ZnLa$_2$TiO$_6$ in R$\bar{3}$ / DFT (PBE) / calculated maximum bandgap in the neighbourhood of the Fermi energy 3.076 eV / calculated energy separation between the highest filled and lowest empty states 3.076 eV; vs measured: ZnLa2TiO6 (P21/c): band gap 3.9 eV (powder, diffuse reflectance)
ilmenite-type LiAsO$_3$ in R$\bar{3}$, N-on-O substitution, site fraction 1/24 / HSE06@PBE / calculated maximum bandgap in the neighbourhood of the Fermi energy 3.228 eV / calculated energy separation between the highest filled and lowest empty states 3.228 eV / net magnetic moment of the simulation cell (spin only) 1 μB / maximum spin magnetic moment on a single atom 0.303 μB
Ga$_2$AlPAs$_2$ in P3m1, neutral Ga-on-As antisite (next to 4 Ga), supercell size: 24 atoms / r2SCAN+D3(BJ) / calculated maximum bandgap in the neighbourhood of the Fermi energy 0.523 eV / calculated energy separation between the highest filled and lowest empty states 0.000 eV
GaAlO$_3$ in Cc, neutral Ga-on-Al antisite, supercell size: 30 atoms / r2SCAN meta-GGA / calculated maximum bandgap in the neighbourhood of the Fermi energy 3.904 eV / calculated energy separation between the highest filled and lowest empty states 3.904 eV; vs measured: GaAlO3 (alloy, R-3c): band gap 6.45 eV (film, XPS energy-loss onset)